{"formula": "1T-NbSe2", "sg": "P-3m1", "xc": "GFN1-xTB (tight binding)", "volume [Å³ per atom]": 17.3, "measured": "NbSe2 (P-6m2): volume 22.24 Å³/atom (diffraction)"}
{"formula": "SiW2", "sg": "I4/mcm", "xc": "r2SCAN+SOC", "volume [Å³ per atom]": 14.4}
{"formula": "Sr6AgN", "sg": "C2/m", "xc": "PET-MAD-S 1.6 (machine-learned potential)", "volume [Å³ per atom]": 40.1}
{"formula": "GaInTe2", "sg": "P4/mmm", "case": "P = 6 GPa", "xc": "AM05", "volume [Å³ per atom]": 24.6}
{"formula": "hexagonal La2O3", "sg": "P-3m1", "case": "-0.75% uniaxial strain along [1-100]", "xc": "mBEEF", "volume [Å³ per atom]": 16.4, "measured": "unstrained La2O3 (Ia-3): volume 18.62 Å³/atom (diffraction)"}
{"formula": "HfTiO4", "sg": "I41md", "case": "+2.4% uniaxial strain along [001]", "xc": "rev-vdW-DF2", "volume [Å³ per atom]": 11.6}
{"formula": "HfRe", "sg": "Pm-3m", "xc": "r²SCAN", "volume [Å³ per atom]": 17.4}
{"formula": "GeMg2Sn", "sg": "I4/mmm", "xc": "PET-MAD-S 1.6 (machine-learned potential)", "volume [Å³ per atom]": 20.9}
{"formula": "AgF6Fr2Ga", "sg": "Fm-3m", "case": "(111) in-plane biaxial strain of -1.5%", "xc": "PET-MAD-S 1.6 (machine-learned potential)", "volume [Å³ per atom]": 17.9}
{"formula": "hexagonal perovskite Ba5O15Ta4", "case": "(0001) in-plane biaxial strain of +2%", "xc": "GGA-PBEsol", "volume [Å³ per atom]": 14.5, "measured": "unstrained Ba5O15Ta4 (P-3m1): volume 14.23 Å³/atom (diffraction)"}
{"formula": "F6HgSi", "sg": "R-3", "xc": "HSE", "volume [Å³ per atom]": 13.4}
{"formula": "Ba2In3Mg", "sg": "Cm", "case": "P = 0.5 GPa", "xc": "MACE-MPA-0 (machine-learned potential)", "volume [Å³ per atom]": 32.6}
{"formula": "Al4NiRhRu2", "sg": "Pmm2", "case": "-3% [100] uniaxial strain", "xc": "HISS", "volume [Å³ per atom]": 12.5}
{"formula": "Mo3Ru2V6Zn", "sg": "Immm", "xc": "MACE-MPA-0 (machine-learned potential)", "volume [Å³ per atom]": 14.0}
{"formula": "TaNbAsP", "sg": "Pc", "case": "+1.5% biaxial strain in the (010) plane", "xc": "SevenNet-l3i5 (machine-learned potential)", "volume [Å³ per atom]": 17.2}
{"formula": "ClI5Rb2Zr", "sg": "I4mm", "xc": "B3PW91", "volume [Å³ per atom]": 45.3}
{"formula": "β-As2Te3", "xc": "BEEF-vdW", "volume [Å³ per atom]": 29.9, "measured": "As2Te3 (C2/m): volume 28.47 Å³/atom (diffraction)"}
{"formula": "Nb4STe", "sg": "Imma", "xc": "rVV10", "volume [Å³ per atom]": 21.2}
{"formula": "IrLaP2Ru", "sg": "I-4m2", "xc": "vdW-DF2", "volume [Å³ per atom]": 19.8}
{"formula": "Cu2Pd3Pt3", "sg": "Immm", "xc": "GGA-PBEsol", "volume [Å³ per atom]": 13.9}
{"formula": "Sb4Se3", "sg": "Pnma", "xc": "HSE06+D3(BJ)", "volume [Å³ per atom]": 29.0}
{"formula": "rock-salt AlP", "sg": "Fm-3m", "xc": "HISS", "volume [Å³ per atom]": 15.8}
{"formula": "GaTi", "sg": "Pnma", "xc": "PET-MAD-S 1.6 (machine-learned potential)", "volume [Å³ per atom]": 15.8}
{"formula": "ZrTi2SiO8", "sg": "Cmmm", "xc": "HSE", "volume [Å³ per atom]": 10.2}
{"formula": "AcCuF6", "sg": "C2/m", "case": "P = 5 GPa", "xc": "SevenNet-0 (machine-learned potential)", "volume [Å³ per atom]": 12.4}
{"formula": "LiBaSrO6I", "sg": "R3", "xc": "r²SCAN", "remark": "doubtful", "volume [Å³ per atom]": 13.1}
{"formula": "BeCd2O3", "sg": "Imm2", "xc": "r²SCAN", "volume [Å³ per atom]": 12.3}
{"formula": "Au2Ti3W", "sg": "P4/mmm", "xc": "GGA-PBEsol", "volume [Å³ per atom]": 16.3}
{"formula": "Zr2TiCu", "sg": "P4/mmm", "case": "+2% biaxial strain in the (100) plane", "xc": "SevenNet-0 (machine-learned potential)", "volume [Å³ per atom]": 19.3}
{"formula": "Al3AsPSb", "sg": "C222", "xc": "GGA-PBEsol", "volume [Å³ per atom]": 23.9}
{"formula": "Al2SiS", "sg": "I-42d", "xc": "DFT-LDA", "volume [Å³ per atom]": 21.0}
{"formula": "Ag2Ga2STe3", "sg": "C2", "xc": "PET-MAD-S 1.6 (machine-learned potential)", "volume [Å³ per atom]": 28.2}